CoCdSb₂S₂ [Pm, No. 6] by PET-OMat-S (machine-learned potential) (remark: without LO-TO splitting) → ω_max(Γ) 280 1/cm
γ-VH₂ by DFT (LDA) (remark: without LO-TO splitting) → ω_max(Γ) 1401 1/cm
TiSi [Cmmm, No. 65] by DFT-PBEsol (remark: without LO-TO splitting) → ω_max(Γ) 364 1/cm
GeHf2N4 [I-42d] by DFT-PBE (remark: without LO-TO splitting) → ω_max(Γ) 764 1/cm
ordered PbS₀.₅Se₀.₅ [R-3m, No. 166], 0.5 GPa by DFT (LDA) (remark: without LO-TO splitting) → ω_max(Γ) 195 1/cm
Mo₂SSe₂Te [P3m1, No. 156], +2.25% [11-20]/[0001] shear strain by MACE-MPA-0+D3(BJ) (machine-learned potential) (remark: without LO-TO splitting) → ω_max(Γ) 413 1/cm
ordered Ge₀.₅Si₀.₅O₂ [Cmmm, No. 65], under uniaxial strain of -2% in the [001] direction by rigid-ion Morse (force field) (remark: without LO-TO splitting) → ω_max(Γ) 1011 1/cm
BaYSiH [P-6m2, No. 187] by DFT-PBEsol (remark: without LO-TO splitting) → ω_max(Γ) 792 1/cm
HfSnS₂Se₂ [P2/m, No. 10] by PBE+D3(BJ) (remark: without LO-TO splitting) → ω_max(Γ) 303 1/cm
chalcopyrite ZnGeAs₂ [I-42d, No. 122], uniaxially strained by +1.5% along [001], zero transverse strain by DFT (LDA) (remark: without LO-TO splitting) → ω_max(Γ) 272 1/cm [lab value: unstrained ZnGeAs2 (I-42d): highest zone-centre phonon 276 cm⁻¹ (room-temperature micro-Raman)]
RuIrCuNi [P4mm] by DFT-PBEsol (remark: without LO-TO splitting) → ω_max(Γ) 265 1/cm
CdHg3S3Se [Amm2] by PET-MAD-S 1.6 (machine-learned potential) (remark: without LO-TO splitting) → ω_max(Γ) 274 1/cm